Computed values

1. NbPd2 (Fmmm): PET-MAD-S 1.6 (machine-learned potential) average volume per atom 16 Å³/atom
2. VSr3O4 (P2/c, no. 13): PET-OMat-S (machine-learned potential) average volume per atom 16 Å³/atom
3. LuTi2Al4 (I4/mmm): OFR2 average volume per atom 18 Å³/atom
4. Sc2SbS (C2/m): MS1 average volume per atom 21 Å³/atom
5. BiAg5F8 (C2/m, no. 12): r2SCAN average volume per atom 16 Å³/atom
6. K2ZrH6 (P-62m): PBEsol average volume per atom 13 Å³/atom
7. Zn3S2Se (R3m, no. 160), +4.5% (0001) biaxial strain: LDA average volume per atom 21 Å³/atom
8. ordered Cd0.25Zn0.75Se0.75Te0.25 (Cm, no. 8): r²SCANh average volume per atom 26 Å³/atom
9. AlZr2Mg (P4/mmm, no. 123): SevenNet-l3i5 (machine-learned potential) average volume per atom 21 Å³/atom
10. AlGa3NSb3 (Cm, no. 8): MACE-MPA-0 (machine-learned potential) average volume per atom 25 Å³/atom
11. Zn7S6Se (R3m): PBEsol average volume per atom 20 Å³/atom
12. Zn4MgAg (P-6, no. 174): MACE-MPA-0 (machine-learned potential) average volume per atom 16 Å³/atom
13. Ni2LuGe2 (Fmmm, no. 69): HSE06 average volume per atom 16 Å³/atom
14. Pb2HgSeS2 (C2/c): vdW-DF-cx average volume per atom 25 Å³/atom
15. PtNaPO4 (I4/mcm, no. 140): PBEsol average volume per atom 15 Å³/atom
16. antimony selenobromide (P21/m, no. 11): vdW-DF3-opt2 average volume per atom 30 Å³/atom
17. Ta3HfW2 (P4/mmm): optB88-vdW average volume per atom 18 Å³/atom
18. HgCdMgSeTe2 (P1, no. 1): r²SCAN+D3(BJ) average volume per atom 32 Å³/atom
19. ordered PbS0.2Se0.4Te0.4 (R3m, no. 160): PBEsol average volume per atom 30 Å³/atom
20. Mg3SnS2Te2 (P3m1), at 6 GPa: HSE06 average volume per atom 26 Å³/atom
21. BiTaNa2O6 (R3, no. 146), -1.6% (0001) biaxial strain: PBEsol average volume per atom 12 Å³/atom
22. epsilon-InAu3, -3% axial strain in the [001] direction: TM average volume per atom 18 Å³/atom; vs observed: unstrained InAu3 (Pmmn): volume = 17.98 Å³/atom (diffraction)
23. magnesium selenide (R3m, no. 160): PBEsol average volume per atom 26 Å³/atom
24. Al6InP7 (Imm2, no. 44): r²SCAN+D3(BJ)-ATM average volume per atom 21 Å³/atom